Computed values

In experiments on Zr0.5Ti0.5O2 (alloy, Pbcn), the band gap is 3.65 eV (diffuse reflectance at room temperature). According to SCAN, ordered Zr₀.₅Ti₀.₅O₂ in C2 has a computed energy gap of 3.0 eV.